Computed values

When the (100) surface of matlockite-type SrFBr (space group P4/nmm) (6.3 Å film) is calculated with PET-MAD-S 1.6 (machine-learned potential), the surface energy per unit area is 0.60 J m⁻².
When the (110) ThPdSn surface (space group F-43m) (14.2 Å film) is calculated with TPSS, the ionization potential (IP) is 3.35 eV.
Experimentally, MnSb2F12 (P-1) has a volume of 14.37 Å³/atom (diffraction). When MnSb₂F₁₂ (space group P-1) is calculated with rVV10, the V/N is 13.9 A^3/atom.
When beta-tin-type InSb (space group I-4m2) is calculated with PBE, the DOS within ~0.4 eV of EF is 0.446 states/eV per atom.
We ran SevenNet-0 (machine-learned potential) on Pd₃PtTe₄ (space group P-3m1) and found that its V/N is 22.4 A^3/atom.
When KTiSe2 (space group R3m) is calculated with MACE-MPA-0 (machine-learned potential), the V/N is 24.4 A^3/atom.
When substitutional Cr on the Mo site (Cr_Mo) in TaMoS₄ (space group P-6m2) (under +1% of biaxial strain in the (0001) plane, 1 in 4) is calculated with PBE+D3(BJ) (remark: doubtful), the DOS within ~0.4 eV of EF is 0.348 states/eV per atom.
Experiment gives YNi5 (P6/mmm) a formation enthalpy of -204.6 kJ/mol (298 K, experimental value quoted from Pasturel et al.). We ran LDA on CaCu5-type YNi₅ and found that its E_f is -0.34 eV atom⁻¹.
We ran PBEsol+D3(BJ) on Ga4SbAs2P (space group P-42m) and found that its highest phonon frequency at q = 0 for the cell used in the calculation is 346.0 1/cm.
When a sheet of In3GaSe3S (space group Pm) (2 layers) is calculated with PBE+D3(BJ), the energy of cleavage is 0.31 J m⁻².
When NaIn (space group Pm-3m) is calculated with LDA (remark: doubtful), the mixing energy relative to Na and In in the Im-3m structure is -90.20 meV/atom.
When a neutral W-site vacancy (V_W) in 2H-WSe₂ (space group P6₃/mmc) (24-atom cell) is calculated with rev-vdW-DF2 (remark: doubtful: the moment doesn't fit the electron count, so bands are partly filled on this k-mesh), the computed HOMO-LUMO gap is 0.000 eV.